formula	symmetry	case	method	remark	atomic volume [Å^3/atom]	measured
monoclinic ordered YAl0.5In0.5O3	Cm	-2% (100) biaxial strain	DFT-HSE06	-	12.4	-
L12 Pd3Sn	-	-0.75% (111) biaxial strain	PET-OMAD-S (machine-learned potential)	-	15.5	unstrained Pd3Sn (Pm-3m): volume 15.71 Å³/atom (diffraction)
orthorhombic titanium orthosilicate (TiSiO4)	Cmmm	-	rigid-ion Morse (force field)	-	9.4	-
La8SeO3	Cm	-	DFT-r2SCAN	-	28.1	-
orthorhombic Sn3PtO8	Immm	-	WC	-	12.1	-
SrAuO2	P4/mmm	-	DFT-r2SCAN	-	15.2	-
hexagonal Pd2CdZn6	P-62m	-	MACE-MPA-0 (machine-learned potential)	-	15.8	-
Ca2ScSe3	Immm	-	rVV10	-	24.2	-
tetragonal Hf2NbSi	P4/mmm	-	DFT-HSE06	-	18.6	-
tetragonal ZrZnAg	P4/nmm	-	DFT-PBEsol	-	17.6	-
monoclinic Nb2Ta	C2/m	uniaxial [100] strain of +0.5%	DFT-PBEsol	doubtful: it relaxed to a cell whose proportions differ from the given one's by over 8%	17.6	-
CaMoS4	I41/a	-	DFT-PBEsol	-	23.1	-
tetragonal GdSc4	I4/mmm	-	DFT-PBEsol	-	24.8	-
Be2Zn3Se4Te	R3m	-2% biaxial strain in the (11-20) plane	SevenNet-0+D3(BJ) (machine-learned potential)	-	20.9	-
tetragonal CuPtNiAl3	P4mm	-	DFT (LDA)	-	12.6	-
trigonal BaInO6I	P312	-	r²SCAN+D3(BJ)-ATM	-	16.0	-
hexagonal NaAgLiSb	P63mc	+1% (0001) biaxial strain	vdW-DF3-opt1	-	21.8	-
monoclinic SnHfSi2O8	P2/m	-	SOGGA	-	10.0	-
monoclinic ordered Zn0.5Cd0.25Hg0.25S0.75Se0.25	Pm	-2.4% (001) biaxial strain	DFT-r2SCAN	-	22.7	-
tetragonal SrAg2GaGe	I4mm	-	MS0	-	21.4	-
orthorhombic InGa2P2Sb	Imm2	-	DFT-PBEsol	-	24.4	-
rhombohedral Ce6IrO12	R-3	-	DFT-r2SCAN	-	14.7	-
orthorhombic ordered Mg0.75Cd0.25O	Cmmm	-	DFT-r2SCAN	-	10.3	-
monoclinic ordered Mg0.25Cd0.5Zn0.25Se	Pm	0.5 GPa	DFT-r2SCAN	-	26.4	-
trigonal Pt3Ag2Cu	P-3m1	-	PET-OMAD-S (machine-learned potential)	-	14.9	-
PtPd2In	P4/mmm	-	DFT-HSE06	-	16.0	-
tetragonal ZrTiAg	I4mm	-	rev-vdW-DF2	-	18.9	-
CsHS	P21/m	-	DFT-PBEsol	-	29.5	-
triclinic CuGeF6	P-1	-1% (001) biaxial strain	SevenNet-0 (machine-learned potential)	-	12.5	-
orthorhombic ordered MoIn0.5Ga0.5O4	Imm2	-	SevenNet-l3i5 (machine-learned potential)	-	11.9	-
Hf5C	R-3m	-	r²SCAN+D3(BJ)	-	19.3	-
trirutile-type magnesium tantalate	-	uniaxial [110] strain of +1.6%	DFT-HSE06	-	11.5	unstrained MgTa2O6 (P42/mnm): volume 11.38 Å³/atom (diffraction)